Calculations on Li4Mn(O2)3 (R3c, rhombohedral) with PBE0 yield a computed lowest direct bandgap of 4.20 eV and a calculated density of 2.81 g/cm3.
Calculations on FeSc2TaS6 (P-31m) with DFT-HSE06 yield a computed lowest direct bandgap of 0.59 eV and a calculated density of 4.24 g/cm3.
Measurements on V2O5 (Pmmn) find a smallest direct gap of 2.3 eV (powder, diffuse reflectance). With DFT-HSE06, we obtain for V2O5 (P21/c) a computed lowest direct bandgap of 2.51 eV.
With r²SCAN+rVV10, we obtain for HfSn2O6 (P4_2/mnm, tetragonal) a computed lowest direct bandgap of 3.12 eV.
Calculations on FeAl3N4 (P3m1, trigonal) with DFT-HSE06 yield a computed lowest direct bandgap of 2.91 eV.
With DFT-HSE06, we obtain for B2O3 (Cc, monoclinic) a computed lowest direct bandgap of 8.22 eV.
Calculations on K3PdO2 (Pnma, orthorhombic) with DFT-HSE06 yield a computed lowest direct bandgap of 1.83 eV.
Calculations on LiMgIrH6 (P-43m) with DFT-HSE06 yield a computed lowest direct bandgap of 5.05 eV and a computed fundamental gap including spin–orbit effects of 4.51 eV.
With DFT-r2SCAN, we obtain for CuAl2VN4 (I-42m) a computed lowest direct bandgap of 1.18 eV.
With DFT-HSE06, we obtain for SnF4 (I4/mmm, tetragonal) a computed lowest direct bandgap of 5.85 eV.
With r²SCAN+U, we obtain for LuMnO2(BO3) (P-1, triclinic) a computed lowest direct bandgap of 2.69 eV.
Calculations on NbAsS5 (C2/c) with r²SCAN+rVV10 yield a computed lowest direct bandgap of 1.19 eV.